First-principles data

At the PET-OMAD-S (machine-learned potential) level, Si$_{2}$CGe (space group No. 31) (-2.25% biaxial strain parallel to (001), zero out-of-plane strain) shows a strain energy of 13.86 meV per atom and an average in-plane normal stress (+ tensile, − compressive) of -7.057 GPa.
According to GGA-PBE, CaTiNP (space group No. 160) (lattice parameters set to CaHfNP values) has a mean nearest-neighbour distance of 2.417 angstrom and an average of the 3 shortest interatomic distances from the Ti site of 2.267 angstrom.
At the PBE0@PBE level, TaSbO5 (space group I4mm) (at 12 GPa) shows a calculated energy gap of 4.51 eV.
At the r²SCAN level, ordered In$_{0.25}$Al$_{0.5}$Ga$_{0.25}$P$_{0.75}$Sb$_{0.25}$ (space group No. 1) shows an average electron effective mass of 0.17 m_e.
According to GGA-PBEsol, FePO4 (space group Cmcm) (+1% biaxial strain in the (001) plane) has a maximum local spin moment of 3.858 Bohr magnetons. When FePO4 (Pnma) is measured, the ordered moment is 4.15 μB (for Fe, at 2 K, by neutron diffraction, on a powder).
At the GGA-PBE level, purple plague (AuAl$_{2}$) (ε_[001] = -0.8%, uniaxial) shows a volume of 18.5 Å³/atom. When unstrained AuAl2 (Fm-3m) is measured, the volume is 18.00 Å³/atom (diffraction).
At the GGA-PBEsol level, Cs2CuAlI6 (space group Fm-3m) (remark: doubtful) shows a N(E) within ~0.2 eV of E$_{F}$ of 0.135 states/eV per atom.
At the GGA-PBE level, TaGe$_{2}$ (tantalum digermanide) (space group No. 62) (lattice parameters set to MoGe$_{2}$ values) shows a mean nearest-neighbour distance of 2.589 angstrom and an average of the 9 shortest interatomic distances from the Ta site of 2.693 angstrom.
According to PET-OMat-S (machine-learned potential), MnTe (manganese telluride) (space group No. 194) (remark: doubtful: it relaxed to a cell whose proportions differ from the given one's by over 8%) has a Hill shear modulus of 16.75 GPa, a VRH Young's modulus of 45.18 GPa, a Poisson's ratio (Voigt–Reuss–Hill average) of 0.348, a speed of sound (longitudinal, polycrystalline) of 3.324 km/s, a polycrystalline transverse sound velocity of 1.603 km/s and a Θ$_{D}$ (elastic) of 188.0 K. In experiments on MnTe (F-43m), the Young's modulus is 34 GPa (film, nanoindentation on the). In experiments on MnTe (hexagonal, P63/mmc), the longitudinal speed of sound is 3.42 km/s (82 K, in 40 kOe magnetic field), the transverse speed of sound is 1.73 km/s (321 K, in 40 kOe magnetic field) and the Debye temperature is 160 K.
At the PBE+U level, Gd6Rh12PdHg4 (space group Im-3m) shows a unit cell dimension a of 9.676 angstrom.
According to CHGNet 0.3.0+D3(BJ) (machine-learned potential), Sb$_{2}$Te$_{3}$ (antimony telluride) (space group No. 166) (under 1.5 GPa) has a volume of 30.4 Å³/atom. When Sb2Te3 (R-3m) at ambient pressure is measured, the volume is 31.97 Å³/atom (302 K, diffraction).
According to HSE06@PBE, ferroelectric lithium tantalate (space group No. 161) has a calculated energy gap of 5.65 eV. Measurements on it find a band gap of 4.71 eV (UV absorption edge).